DFT results

HfFeNiSi2 (space group I-4m2, #119) by N12-SX => mean density of states in a window of roughly ±0.2 eV centred on E_F 0.265 states/eV per atom
famatinite Cu3SbS4 (space group I-42m, #121), (100) biaxial strain, ε = +0.8% by r2SCAN+SOC => mean density of states in a window of roughly ±0.2 eV centred on E_F 0.154 states/eV per atom, energy difference ΔE with respect to the unstrained lattice 0.617 meV per atom, mean in-plane stress σ_∥ (positive = tensile) 0.673 GPa
WPtCu (space group P4/nmm, #129), (110) biaxial strain, ε = -2% by r2SCAN+D3(BJ)+SOC => mean density of states in a window of roughly ±0.2 eV centred on E_F 0.402 states/eV per atom, energy difference ΔE with respect to the unstrained lattice 10.42 meV per atom, mean in-plane stress σ_∥ (positive = tensile) -6.189 GPa
Mg3Pd2In (space group P4/mmm) by HSE06 => mean density of states in a window of roughly ±0.2 eV centred on E_F 0.291 states/eV per atom
CaCuP (space group P6_3/mmc, #194) by LDA => mean density of states in a window of roughly ±0.2 eV centred on E_F 0.151 states/eV per atom
RhCu5 (space group R32) by r2SCAN+SOC => mean density of states in a window of roughly ±0.2 eV centred on E_F 0.434 states/eV per atom
MnNiO2 (space group Cmmm, #65) by PBEsol+SOC => mean density of states in a window of roughly ±0.2 eV centred on E_F 0.659 states/eV per atom, largest on-site spin moment 4.014 Bohr magnetons, largest magnitude of the atomic orbital moment μ_L 0.109 Bohr magnetons
Ti2C (space group P-31m, #162), same cell size and shape as W2C by WC => mean density of states in a window of roughly ±0.2 eV centred on E_F 1.071 states/eV per atom
BaIn2Ga2 (space group I4/mmm), +1.2% biaxial strain in the (110) plane by PBEsol+SOC => mean density of states in a window of roughly ±0.2 eV centred on E_F 0.277 states/eV per atom
FeGe2 (space group I4/mcm, #140), under 6 GPa by AM05 => mean density of states in a window of roughly ±0.2 eV centred on E_F 0.495 states/eV per atom, near-E_F spin polarization -27.79 %, largest on-site spin moment 1.190 Bohr magnetons; vs lab value: FeGe2 (I4/mcm) at ambient pressure: ordered moment = 1.2 μB (for Fe)
TaRh (space group P4/mmm), on the lattice of TaPt by PBEsol => mean density of states in a window of roughly ±0.2 eV centred on E_F 0.841 states/eV per atom, ⟨v_F⟩ 6.167 10⁵ m/s
Nb2WTiC4 (space group P3m1, #156) by PBEsol => mean density of states in a window of roughly ±0.2 eV centred on E_F 0.664 states/eV per atom
V2AgGa (space group P4/mmm) by HSE06 => mean density of states in a window of roughly ±0.2 eV centred on E_F 0.685 states/eV per atom, ⟨v_F⟩ 4.290 10⁵ m/s
LuIr (space group P6_3/mmc, #194), -2.4% strain applied along the [0001] axis by LDA => mean density of states in a window of roughly ±0.2 eV centred on E_F 0.977 states/eV per atom, ⟨v_F⟩ 3.914 10⁵ m/s
AlB2-type ZrB2 by AM05 => mean density of states in a window of roughly ±0.2 eV centred on E_F 0.102 states/eV per atom
TiNbMoCu (space group F-43m, #216), (001) biaxial strain, ε = +0.5% by HSEsol => mean density of states in a window of roughly ±0.2 eV centred on E_F 0.743 states/eV per atom, ⟨v_F⟩ 4.196 10⁵ m/s, energy difference ΔE with respect to the unstrained lattice 0.414 meV per atom, mean in-plane stress σ_∥ (positive = tensile) 0.958 GPa
WMoRu4Cu2 (space group Amm2, #38) by HSE06 => mean density of states in a window of roughly ±0.2 eV centred on E_F 0.640 states/eV per atom
Nb2VRh (space group P4/mmm, #123), +4.5% (001) biaxial strain, out-of-plane dimension fixed by PBEsol => mean density of states in a window of roughly ±0.2 eV centred on E_F 0.982 states/eV per atom, ⟨v_F⟩ 2.890 10⁵ m/s, energy difference ΔE with respect to the unstrained lattice 84.24 meV per atom, mean in-plane stress σ_∥ (positive = tensile) 17.59 GPa
NbTi2Mo5 (space group I4/mmm, #139) by WC => mean density of states in a window of roughly ±0.2 eV centred on E_F 1.057 states/eV per atom
Cr3Co (space group Pmmm, #47) by HSE06 => mean density of states in a window of roughly ±0.2 eV centred on E_F 0.584 states/eV per atom, ⟨v_F⟩ 5.073 10⁵ m/s
WGe2 (space group I4/mmm), +1.5% uniaxial strain along [100] by WC => mean density of states in a window of roughly ±0.2 eV centred on E_F 0.277 states/eV per atom, ⟨v_F⟩ 4.436 10⁵ m/s
ZrFeIrIn (space group F-43m, #216), same cell size and shape as TiFeIrIn by PBEsol => mean density of states in a window of roughly ±0.2 eV centred on E_F 0.187 states/eV per atom, ⟨v_F⟩ 2.739 10⁵ m/s, largest on-site spin moment 0.000 Bohr magnetons
CoAl (space group P4/mmm) by PBEsol => mean density of states in a window of roughly ±0.2 eV centred on E_F 0.470 states/eV per atom, ⟨v_F⟩ 2.933 10⁵ m/s, intraband plasma frequency ω_p (isotropic average) 4.029 eV, ⟨ρλ⟩ (orientational average) 17.06 10⁻¹⁶ Ω m², ab-plane unscreened plasma frequency 4.018 eV, basal-plane resistivity scaling figure of merit (ρ_0λ) 17.22 10⁻¹⁶ Ω m²
Sn2SSeTe2 (space group P3m1, #156), (0001) biaxial strain, ε = -2% by LDA => mean density of states in a window of roughly ±0.2 eV centred on E_F 0.343 states/eV per atom
NbAl (space group P4/nmm, #129) by WC => mean density of states in a window of roughly ±0.2 eV centred on E_F 0.764 states/eV per atom, ⟨v_F⟩ 3.795 10⁵ m/s
KSr3Zn2 (space group P4mm) by WC => mean density of states in a window of roughly ±0.2 eV centred on E_F 0.900 states/eV per atom
SrCaNi2Zn (space group Imm2, #44) by MS-PBEl => mean density of states in a window of roughly ±0.2 eV centred on E_F 0.538 states/eV per atom
Ti (space group P6/mmm, #191), +1.2% strain applied along the [1-100] axis by AM05 (remark: doubtful: the average over energy may be far from the value at the Fermi level itself, and can even change the other way) => mean density of states in a window of roughly ±0.2 eV centred on E_F 1.007 states/eV per atom
Cu2Ga2S3Te (space group P3m1, #156) by HSE06+D3(BJ) => mean density of states in a window of roughly ±0.2 eV centred on E_F 0.061 states/eV per atom
ZnNi2AuN (space group P4/mmm, #123), same cell size and shape as MgNi2AuN by PBEsol => mean density of states in a window of roughly ±0.2 eV centred on E_F 0.676 states/eV per atom, largest on-site spin moment 0.000 Bohr magnetons, intraband plasma frequency ω_p (isotropic average) 3.439 eV, ab-plane unscreened plasma frequency 3.297 eV, ω_p ∥ c 3.705 eV, ⟨ρλ⟩ (orientational average) 12.45 10⁻¹⁶ Ω m²
PtAg (space group P-3m1, #164) by r²SCAN => mean density of states in a window of roughly ±0.2 eV centred on E_F 0.571 states/eV per atom, ⟨v_F⟩ 6.319 10⁵ m/s, intraband plasma frequency ω_p (isotropic average) 6.787 eV, ab-plane unscreened plasma frequency 7.370 eV, ω_p ∥ c 5.438 eV, ⟨ρλ⟩ (orientational average) 8.634 10⁻¹⁶ Ω m²
Si2TiS3Se3 (space group P3m1, #156) by HSE06+D3(BJ) => mean density of states in a window of roughly ±0.2 eV centred on E_F 0.043 states/eV per atom